Computed values

Compound; Symmetry; Method; Cell volume per atom [A^3/atom]; experiment
CrZnAl₂; I4̄m2; r²SCAN; 14.5; -
RbK₂BiCl₆; R3; r2SCAN+rVV10; 34.0; -
CsAg₅F₈; C2/m; r²SCAN; 16.4; -
DyPtAl; Pnma; r²SCAN; 19.4; -
Tl₂TbErSe₄; P2/m; r2SCAN+rVV10; 28.3; -
YMnRuC₂; I4̄m2; r²SCAN; 12.8; -
Na₃LiPt₂O₆; C2/m; r²SCAN; 10.7; -
NiCuAs; P4/nmm; r²SCAN; 13.3; -
Zr₄TiAl₃; Pmma; r²SCAN; 19.7; -
C₂₂H₁₈N₄O₆; P1̄; r2SCAN+rVV10; 9.2; -
BaZn₂GaAl; I4̄m2; r²SCAN; 22.1; -
KNaSnF₆; Pna2₁; r²SCAN; 15.9; volume = 15.98 Å³/atom (diffraction)
NbV₂Ru; P4/mmm; r²SCAN; 14.3; -
Rh₂MnIn; P4/mmm; r²SCAN; 15.3; -
C₃H₅N₁₃O₂; C2/c; r2SCAN+rVV10; 9.6; -
La₄SbAsS₂; P2/m; r2SCAN+rVV10; 28.6; -